First-principles data

Formula; Symmetry; Case; Theory; Remark; Result; experiment
CsCl-type CoSi; -; magnetic ordering: ferromagnetic; DFT-HSE06; doubtful: it includes the strain energy of another functional's geometry; ΔEf -0.3 eV per atom; CoSi (P213): formation enthalpy = -95 kJ/mol (give or take 0.021, at 298 K, by Knudsen effusion mass spectrometry)
Ge₆Si₃C; No. 160; (0001) in-plane biaxial strain of +2.4%; DFT-r2SCAN; -; "lattice parameter a 3.918 Å; unit-cell edge length c 46.50 Å; density ρ 4.287 g/cc; mean distance to the closest neighbouring atom 2.313 Å; minimum distance from C to its nearest neighbors 1.987 Å; longest C–neighbour distance in the first coordination sphere 1.987 Å"; -
KAu2P; I-42d; -0.75% biaxial strain in the (001) plane; DFT-PBEsol; -; "orientationally averaged effective hole mass (harmonic average) 0.165 m₀; E_strain 0.322 meV/atom; mean in-plane stress (negative in compression) -0.209 GPa"; -
Mg2Fe3In; R-3m; -; DFT-r2SCAN; -; ΔEf 0.2 eV per atom; -
YFe₂Ge₂; No. 139; (001)-plane biaxial strain: +2.25%, cell clamped out of plane; DFT-PBEsol; doubtful; total magnetic moment per atom 0.1 μB/atom; -
UPtIn; No. 189; (10-10) in-plane biaxial strain of +3%; DFT-PBEsol; -; "D(E) averaged from about 0.2 eV below to about 0.2 eV above EF 2.191 states/eV per atom; near-EF spin polarization 76.01 %; maximum atom-resolved spin moment 1.975 Bohr magnetons; E_strain 18.49 meV/atom; mean in-plane stress (negative in compression) 4.362 GPa"; -
Ru₂Ni₆Si₃Ge; No. 6; (100) in-plane biaxial strain of +1%; DFT-r2SCAN; -; theoretical bandgap energy 0.0 eV; -
pyrite-type PbO₂; No. 205; -; WC; -; volume 13 Å^3/atom; PbO2 (P42/mnm): volume = 13.88 Å³/atom (diffraction)